Simulation summary

We ran hybrid DFT (HSE06) on the (001) surface of perovskite YLaO3 (film thickness 5.8 Å) and found that its theoretical smallest direct gap is 4.436 eV.
When a neutral missing Zr atom (VZr) (14-fold site) in hexagonal InZr2 (P63/mmc) (36 atoms/cell) is calculated with r²SCAN+D3(BJ), the density of states within about 0.4 eV of the Fermi level is 0.914 states/eV per atom.
We ran DFT (r2SCAN) on the (100) surface of tetragonal ScGeTe (P4/nmm) (film thickness 5.7 Å) (remark: doubtful) and found that its density of states within about 0.2 eV of the Fermi level is 0.584 states/eV per atom.
When the (100) surface of Sc5SbSe5 (C2/m) (17.3 Å film) is calculated with DFT-LDA (remark: doubtful: it includes the strain energy of another functional's geometry), the surface energy is 1.47 J/m2.
We ran DFT (r2SCAN) on Sn-site As (AsSn) in cubic SnIrNb6 (Pm-3) (sublattice concentration 1/4) and found that its substitution energy is -0.67 eV.
When MoN (Pm-3m) is calculated with MACE-MPA-0 (machine-learned potential), the volume is 12.0 Å³/atom. In the lab, MoN (P63mc) shows a volume of 10.01 Å³/atom (diffraction).
When a neutral N-on-C antisite (site 1 of 2) in K3ReC4N4O2 (P-1) (28-atom cell) is calculated with DFT (r2SCAN) (remark: doubtful: the result may have an error that comes from the set-up or the analysis), the largest spin moment on one atom is 0.144 μB.
We ran PET-OMAD-S (machine-learned potential) on Re-site W (WRe) in cubic ReSTe (F-43m) (sublattice concentration 1/16) and found that its substitution energy is -0.45 eV.
When hexagonal Zr4SiC2P (P-6m2) is calculated with DFT (PBEsol) (remark: without LO-TO splitting), the top optical phonon is 536 cm-1.
We ran r²SCAN+D3(BJ)-ATM on orthorhombic Zn2MgS2Se (Imm2) and found that its energy of formation is -1.16 eV/atom.
We ran DFT (r2SCAN) on the (001) surface of orthorhombic NbTa2C3 (Cmcm) (film thickness 8.9 Å) and found that its density of states within about 0.2 eV of the Fermi level is 0.309 states/eV per atom.
When a neutral missing F atom (VF) (site 1 of 2) in post-perovskite ZnNaF3 (Cmcm) (30 atoms/cell) is calculated with DFT (PBEsol) (remark: doubtful), the net spin moment of the cell is 0.927 μB.
We ran hybrid DFT (HSE06) on orthorhombic Al3Ga5Sb8 (Amm2) and found that its theoretical widest gap near the Fermi level is 1.199 eV and its theoretical gap between filled and empty levels is 1.199 eV.
We ran WC on Pt-site Ag (AgPt) (next to 4 Au and 8 Pt) in tetragonal InAuPt6 (P4/mmm) (sublattice concentration 1/24) and found that its density of states within about 0.4 eV of the Fermi level is 0.861 states/eV per atom.
We ran HSE03+SOC on neutral antisite Ta on the Ti sublattice (TaTi) in triclinic Ti2WTa3C6 (P-1) (24 atoms/cell) and found that its density of states within about 0.4 eV of the Fermi level is 0.258 states/eV per atom.
When a neutral Pb vacancy in La5Pb3Sb (P63/mcm) (36-atom cell) is calculated with r²SCAN+SOC, the density of states within about 0.4 eV of the Fermi level is 0.823 states/eV per atom.
When a nanosheet of monoclinic NiIrSe4 (C2/m) (2L) is calculated with rev-vdW-DF2, the density of states within about 0.2 eV of the Fermi level is 0.616 states/eV per atom.
We ran HSE12 on O-site N (NO) (2-fold site) in rhombohedral YC3O6H3 (R3m) (sublattice concentration 1/12) and found that its theoretical widest gap near the Fermi level is 3.988 eV, its theoretical gap between filled and empty levels is 3.988 eV, its net spin moment of the cell is 1 μB and its largest spin moment on one atom is 0.444 μB.
We ran DFT (r2SCAN) on a neutral missing Ir atom (VIr) in hexagonal Co3Ir3Ru (P63/m) (28-atom cell, chemical potentials of the pure elements) (remark: doubtful) and found that its defect formation energy is 1.93 eV.
We ran DFT (PBEsol) on Sb-site P (PSb) (next to 1 Al, 2 Ga and 1 In) in monoclinic AlGa4InSb6 (P2) (sublattice concentration 1/24) and found that its theoretical gap between filled and empty levels is 0.076 eV.
We ran MACE-MPA-0 (machine-learned potential) on orthorhombic InAl3Ba6O12 (Amm2) and found that its highest zone-centre vibration of the computed cell is 677.4 cm⁻¹.
We ran r²SCAN+SOC on the (100) surface of tetragonal IrSrGe3 (I4mm) (film thickness 13.3 Å) (remark: doubtful: it includes the strain energy of another functional's geometry) and found that its surface energy is 0.94 J/m2.
We ran DFT (PBEsol) on hexagonal Al6ZrSc2 (P6/mmm) and found that its bulk modulus is 97 GPa.
When a substitutional Sn dopant (SnW) in bcc W (sublattice concentration 1/54) is calculated with DFT (r2SCAN) (remark: doubtful), the density of states within about 0.4 eV of the Fermi level is 0.466 states/eV per atom.
We ran DFT (PBEsol) on the (001) surface of orthorhombic Ga6VTi5 (Immm) (film thickness 11.7 Å) and found that its surface energy is 1.58 J/m2.
When orthorhombic Pd4Ca3SrP4 (Pmm2) is calculated with DFT-LDA, the density of states within about 0.4 eV of the Fermi level is 0.427 states/eV per atom.
We ran DFT (r2SCAN) on the (101) surface of SrRh2Sn2 (I4/mmm) (8.2 Å film) and found that its surface energy is 1.17 J/m2.
We ran PBEsol+SOC on the (100) surface of orthorhombic UBC (Cmcm) (film thickness 3.6 Å) and found that its work function is 3.25 eV.
When a thin film exposing the (100) face of Ni4Pt2Co3 (around 11 Å in thickness, indices relative to the ordered structure's axes) is calculated with hybrid DFT (HSE06), the density of states within about 0.2 eV of the Fermi level is 0.229 states/eV per atom, the spin polarisation near the Fermi level is -10.45 % and the largest spin moment on one atom is 2.348 μB.
When orthorhombic HfCa5SrO8 (Immm) is calculated with DFT (r2SCAN), the mean distance from Ca to its 6 nearest neighbours is 2.417 Å.
We ran GAM on the (110) surface of Nb2VMo (Fm-3m) (4.5 Å film) and found that its work function is 4.29 eV.
When Mg-site Li (LiMg) in tetragonal InNi2Mg (P4/mmm) (sublattice concentration 1/8) is calculated with DFT (r2SCAN), the substitution energy is 0.41 eV.